First-principles data

ordered TiNCl₀.₅Br₀.₅ (space group Pmm2, No. 25) was studied in optB88-vdW, where its electron effective mass equals 0.36 m_e.
Within CHGNet 0.3.0 (machine-learned potential), double perovskite strontium aluminum tantalate (space group Fm3̄m, No. 225) is found to have an average volume per atom of 12.2 Å^3/atom.
Within PET-OMat-S (machine-learned potential), Ti4ZnSiC2 (space group P-6m2) is found to have a C44 of 73.17 GPa.
Within SevenNet-l3i5+D3(BJ) (machine-learned potential), HfZn₂SiO₆ (space group R3, No. 146) is found to have a C44 of 99.64 GPa, a VRH Poisson's ratio of 0.305, a longitudinal sound speed in the polycrystalline material of 6.982 km s⁻¹, a transverse wave speed cT in a polycrystalline solid of 3.699 km s⁻¹ and a ΘD (elastic) of 569.8 K.
Within PET-OMat-S (machine-learned potential), β-disodium disulfide (space group P6₃/mmc, No. 194) (initial space group P63/mmc) is found to have an average volume per atom of 22.6 Å^3/atom. Measurements on NaS (R-3m) find a volume of 26.23 Å³/atom (diffraction).
Within PBE+D3(BJ), AlB3N4 (space group Imm2) is found to have an average volume per atom of 10.3 Å^3/atom.
BiFe₂LaO₆ (space group R32, No. 155) was studied in DFT-PBEsol, where its heat of formation equals -1.88 eV per atom.
Within DFT-PBEsol, NiFe₇ (space group P6̄m2, No. 187) (uniaxial strain ε = -3% along [0001]) is found to have a density of states N(E) averaged over approximately EF ± 0.2 eV of 1.235 states/eV per atom, a spin polarisation in the vicinity of the Fermi level of -5.24 %, a largest atomic spin magnetic moment of 0.608 μ_B, an E(ε) − E(0) of 13.89 meV atom⁻¹ and a longitudinal stress in uniaxial tension (+) or compression (−) of -15.17 GPa.
Within DFT-PBEsol, HfSiO4 (space group Cmc21) is found to have a volumetric mass density of 3.252 g/cm3, a mean nearest-neighbor separation of 1.676 angstrom, a lattice constant a of 5.807 angstrom, a lattice constant b of 10.06 angstrom, a lattice parameter c of 9.459 angstrom and an average nearest-neighbor distance at the 4-coordinate Hf site of 1.928 angstrom. In the lab, HfSiO4 (hafnon, I41/amd) shows a density of 6.976 g/cm³ (X-ray).
A sheet of MoV₂O₈ was studied in DFT-r2SCAN, where its lattice constant a equals 3.607 angstrom, its lattice constant b equals 18.54 angstrom, its mean nearest-neighbor separation equals 1.709 angstrom, its vertical distance between the top and bottom atoms equals 4.276 angstrom, its shortest O–neighbor distance in the first coordination shell equals 1.561 angstrom and its maximum first-shell bond length around oxygen equals 1.977 angstrom.
Within PBE+D3(BJ), ordered Hg₀.₅Zn₀.₅Se (space group P3m1, No. 156) is found to have a heat of formation of -0.37 eV per atom.
CdNaSb (space group Pnma, No. 62) (-2.4% (100) biaxial strain) was studied in SevenNet-0 (machine-learned potential), where its average volume per atom equals 27.6 Å^3/atom.
WTiV2O8 (space group P2/m) was studied in TPSS, where its theoretical energy band gap equals 0.00 eV.
SnCd₂Ag₄Mg (space group R3̄m, No. 166) (uniaxially strained by -1.5% along [0001], zero transverse strain) was studied in TPSS, where its density of states N(E) averaged over approximately EF ± 0.2 eV equals 0.265 states/eV per atom.
TaNbCN (space group Pm) (+3% uniaxial strain along [100]) was studied in DFT-r2SCAN, where its lattice constant a equals 5.877 angstrom, its lattice constant b equals 3.238 angstrom, its lattice parameter c equals 5.768 angstrom, its volumetric mass density equals 9.072 g/cm3, its mean nearest-neighbor separation equals 2.032 angstrom and its shortest N–neighbor distance in the first coordination shell equals 2.017 angstrom.
Within rigid-ion Morse (force field), ordered Mg₀.₅Zn₀.₅O (space group R3̄m, No. 166) is found to have a total energy with respect to the C2/m structure of -0.14 meV atom⁻¹.
Within DFT (LDA), cubic perovskite lanthanum aluminium oxide (at p = 12 GPa) is found to have an average volume per atom of 10.0 Å^3/atom. Experimentally, LaAlO3 (Pm-3m) at ambient pressure has a volume of 11.08 Å³/atom (diffraction).
ordered WSe₀.₅Te₁.₅ (space group P3m1, No. 156) (-0.8% (0001) biaxial strain) was studied in rev-vdW-DF2, where its lattice strain perpendicular to the (0001) planes equals 0.383 %.
ZrCd3 (space group I4/mmm) was studied in PBE+SOC, where its theoretical energy band gap equals 0.00 eV.
Within PET-OMAD-S+D3(BJ) (machine-learned potential), ordered In₀.₂₅Ga₀.₇₅Te₀.₂₅Se₀.₇₅ (space group P3m1, No. 156) (-1.6% (0001) biaxial strain) is found to have an average volume per atom of 24.7 Å^3/atom.
D022 titanium trialuminide (space group I4/mmm, No. 139) was studied in EAM (force field) (remark: doubtful: it relaxed to a cell whose proportions differ from the given one's by over 8%), where its average volume per atom equals 17.1 Å^3/atom.
W2MoGe2Si4 (space group C2/m) was studied in PET-OMAD-S (machine-learned potential), where its average volume per atom equals 13.8 Å^3/atom.
beta-manganese monoboride (↑↓↑↓ spin stacking of (010) planes) was studied in DFT-r2SCAN, where its density of states N(E) averaged over approximately EF ± 0.2 eV equals 0.450 states/eV per atom and its largest atomic spin magnetic moment equals 2.334 μ_B.
Within DFT-r2SCAN, germanium-I is found to have an average volume per atom of 22.8 Å^3/atom. As measured, it has a volume of 22.64 Å³/atom (298 K, diffraction).
B20 NiSi (space group P213) was studied in MACE-MPA-0 (machine-learned potential), where its average volume per atom equals 11.2 Å^3/atom. As measured, NiSi (Pnma) has a volume of 12.10 Å³/atom (diffraction).
Within DFT-PBE, Tl₂Ni₃CrSe₄ (space group P4̄m2, No. 115) (uniaxial strain ε = -0.5% along [001]) is found to have an average volume per atom of 21.6 Å^3/atom.
ordered Sn₁.₅Si₀.₅Pb (space group P3m1, No. 156) was studied in DFT (LDA), where its density of states N(E) averaged over approximately EF ± 0.2 eV equals 0.105 states/eV per atom.
AlAuOSe (space group Pmm2, No. 25) was studied in PBE+D3(BJ), where its volumetric mass density equals 7.702 g/cm3, its mean nearest-neighbor separation equals 2.237 angstrom, its lattice constant a equals 2.773 angstrom, its lattice constant b equals 3.145 angstrom, its lattice parameter c equals 7.883 angstrom and its average nearest-neighbor distance at the 4-coordinate Au site equals 2.765 angstrom.
Pd₃Ti₃GeSi₂ (space group P6̄2m, No. 189) was studied in RPBE, where its theoretical energy band gap equals 0.00 eV.
Within DFT-PBEsol, FeMn₃La₄Si₄ (space group Pmm2, No. 25) (-1.5% (001) biaxial strain) is found to have a lattice constant a of 3.973 angstrom, a lattice constant b of 7.906 angstrom, a lattice parameter c of 7.460 angstrom, a volumetric mass density of 6.297 g/cm3, a mean nearest-neighbor separation of 2.563 angstrom and a shortest La–neighbor distance in the first coordination shell of 3.007 angstrom.
Sn₅ZnO₆ (space group P4mm, No. 99) was studied in MS2, where its theoretical energy band gap equals 0.35 eV.
Within DFT-PBEsol, B2 ruthenium monoaluminide (space group Pm3̄m, No. 221) (-1.2% (001) biaxial strain) is found to have a volumetric mass density of 8.168 g/cm3, a mean nearest-neighbor separation of 2.567 angstrom, a shortest Al–neighbor distance in the first coordination shell of 2.567 angstrom, a maximum first-shell bond length around aluminum of 2.567 angstrom and a lattice strain perpendicular to the (001) planes of 1.162 %. When unstrained RuAl (B2, Pm-3m) is measured, the density is 7.95 g/cm³.